{"compound": "RbYP2O7", "space_group": "P21/c", "method": "r²SCAN", "heat of formation [eV per atom]": -2.91}
{"compound": "WMn3Ni12", "space_group": "P4/mmm", "method": "r²SCAN", "heat of formation [eV per atom]": -0.15}
{"compound": "intermetallic MgAu12Zn6", "space_group": "R-3", "method": "r²SCAN", "heat of formation [eV per atom]": -0.22}
{"compound": "Ca4SiSb", "space_group": "P4/mmm", "method": "r²SCAN", "heat of formation [eV per atom]": -0.78}
{"compound": "intermetallic RhPt2Al3", "space_group": "P4/mmm", "method": "r²SCAN", "heat of formation [eV per atom]": -1.03}
{"compound": "anti-Th3P4-type Gd4Sb3", "method": "r2SCAN+rVV10", "heat of formation [eV per atom]": -1.25, "experiment": "formation enthalpy -811.8 kJ/mol (powder, 300 K, calorimetry)"}
{"compound": "palladium gold germanide Pd6AuGe", "space_group": "P4/mmm", "method": "r²SCAN", "heat of formation [eV per atom]": -0.20}
{"compound": "La4O4Te3", "space_group": "Amm2", "method": "r²SCAN", "heat of formation [eV per atom]": -2.95}
{"compound": "rubidium cobalt oxide Rb4CoO4", "space_group": "P4_2/nmc", "method": "r2SCAN+U", "heat of formation [eV per atom]": -1.38}
{"compound": "Rb2AgPbBr5", "space_group": "Cmc21", "method": "r2SCAN+rVV10", "heat of formation [eV per atom]": -1.35}
{"compound": "Li4Cr3Ti2V3O16", "space_group": "P1", "method": "r2SCAN+U", "heat of formation [eV per atom]": -2.62}
{"compound": "Rb3(B12H12)Br", "space_group": "R-3m", "method": "r²SCAN", "heat of formation [eV per atom]": -0.53}